Calculated properties

| Compound | Space group | System | Theory | Result | observed |
|---|---|---|---|---|---|
| MnFe3In4O12 | C2/c, #15 | - | r²SCAN+U+rVV10 | gain of a spin spiral over the lowest collinear order 0.0 meV per magnetic atom; share of a twist's cost that competing couplings take away 25 %; angle from collinear of the spiral's nearest spins that turn 0.00 °; twist of the spin spiral 0 ° per nm | - |
| Cu2Co3O5 | P3m1, #156 | - | r²SCAN+U | volume 10.2 Å³ per atom | - |
| MgS | P-43m, #215 | - | DFT (r2SCAN) | formation energy -1.44 eV per atom | MgS (Fm-3m): formation enthalpy = -346 kJ/mol, or -1.793 eV/atom (298.15 K) |
| SrCu(SO3)2 | C2/c, #15 | - | DFT (r2SCAN) | net magnetic moment 0.00 μB per atom | - |
| MgB2C3 | C2/c | - | DFT (r2SCAN) | volume 9.7 Å³ per atom | - |
| MnIrAl | P4/mmm | (001) surface | DFT (r2SCAN) | surface energy 1.84 J/m² | - |
| V2OCl4 | P-1, #2 | - | HSE06+D3 | calculated band gap 2.49 eV | - |
| CoNi2Sn2 | Pnma, #62 | double counting: fixed, bands: pbesol, kelvin: 600 | PBEsol+DMFT at 600 K with a fixed double counting | magnetic ions' share of the states at the poorer edge of the gap by DMFT, taken as 0 if there is no gap or a wide band sets it 0.00 % | - |
| La2MgMnO6 | R-3 | - | r²SCAN+U | gain of a spin spiral over the lowest collinear order 0.0 meV per magnetic atom; angle from collinear of the spiral's nearest spins that turn 0.00 °; twist of the spin spiral 0 ° per nm | - |
| Mn3CdN | Pm-3m, #221 | - | DFT (LDA) | gain of a non-collinear order over the lowest collinear one 18.6 meV per magnetic atom; gain of a non-collinear order with the crystal held 20.8 meV per magnetic atom; gain of a non-coplanar order over the lowest flat or collinear one 0.0 meV per magnetic atom; gain of the lowest order found, collinear or not, over the try's own 81.1 meV per magnetic atom; angle between the nearest spins that lie on no one line 120 °; net moment per magnetic atom with spins free to turn 0.00 μB | - |
| GaSi3 | I-42d | - | DFT (r2SCAN) | net magnetic moment 0.00 μB per atom | - |
| BaPrZnSbO6 | Pc | - | DFT (r2SCAN) | formation energy -2.49 eV per atom | - |
| ZnSn2Sb2 | F222 | - | r²SCAN+rVV10 | density 5.70 g/cm³; energy above competing phases 5 meV/atom; cohesive energy 2.90 eV/atom; states at Fermi level 0.01 per eV per atom | - |
| YFe3 | R-3m, #166 | - | DFT (r2SCAN) | net magnetic moment 1.62 μB per atom | saturation moment per atom = 1.33 μB (2 K, SQUID magnetometry) |
| Zn2SnSb2 | Cmcm | - | r²SCAN+rVV10 | net magnetic moment 0.00 μB per atom | - |
| SrNbO2 | R-3, #148 | - | DFT (r2SCAN) | net magnetic moment 0.08 μB per atom | - |